In the lab, YSi2 (phase not stated) shows a density of 4.35 g/cm³ (pycnometry).
Q: What does DFT-r2SCAN give for YSi2 in C2/m?
A: The crystal density is 4.055 g/cm3, the ⟨d_NN⟩ is 2.554 Å, the lattice constant a is 10.41 Å, the unit-cell edge length b is 3.865 Å, the c-axis lattice parameter is 6.065 Å and the cell angle beta (conventional cell) is 103.2 degrees.

Q: What does HSE06+D3(BJ) give for VNi2Te6 in No. 12 (at a pressure of 1.5 GPa)?
A: The theoretical VBM–CBM gap is 0.00 eV.

Task: estimate the DFT-PBEsol result for CoPt2Cu2 in No. 164 (-2.4% [0001] uniaxial strain).
Answer: avg. transverse strain ε_T 0.654 %

Task: estimate the MACE-MPA-0 (machine-learned potential) result for ZnAlNSe in R3m.
Answer: cell volume per atom 15.7 Å^3/atom

As measured, LaGaO3 (Pnma) at ambient pressure has a band gap of 4.4 eV.
Q: What does DFT-HSE06 give for rhombohedral LaGaO3 in R-3c (at 4.5 GPa)?
A: The theoretical min. direct gap is 5.907 eV.

Task: estimate the DFT-HSE06 result for Zr2Ni12Si7 in No. 147 (biaxially strained by -2.4% in the (11-20) plane).
Answer: cell volume per atom 11.8 Å^3/atom

Q: What does DFT (LDA) give for La2RuAlO6 in No. 148?
A: The net magnetic moment μ is 0.10 Bohr magnetons per atom.

Task: estimate the DFT-PBEsol result for Rb2Cd2PBi in No. 99.
Answer: min. optical phonon freq. at Γ (imag. as negative) 43.24 1/cm